DFT results

Calculations on GeNb2O5 (space group P-1) (no spin) with r²SCAN yield a formation enthalpy of -2.42 eV/atom.
Calculations on the (110) tetragonal Fe₆CoPt₂ surface (space group I4/mmm, no. 139) with r²SCAN yield a surface energy of 2.23 J m-2.
Calculations on La2MoO6 (space group P-6) (no spin) with r²SCAN yield an atomic volume of 14.9 Å^3/atom. In experiments on La2MoO6 (I-42m), the volume is 14.85 Å³/atom (diffraction).
With r²SCAN, we obtain for trigonal WReN₂ (space group P3̄m1, no. 164) an incompressibility of 395 GPa.
With r2SCAN+rVV10, we obtain for tetragonal K₄NaBi₁₁Fe₁₂O₃₈ (space group I4̄m2, no. 119) a net spin moment of 0.00 Bohr magnetons per atom.
Calculations on SiF4 (space group I-43m) with HSE06 yield a calculated band gap of 10.31 eV.
Calculations on triclinic Al₂NbO₅ (space group P1̄, no. 2) with r²SCAN yield a formation enthalpy of -3.07 eV/atom.
With r²SCAN, we obtain for ScCo (space group Pm-3m) a formation enthalpy of -0.29 eV/atom.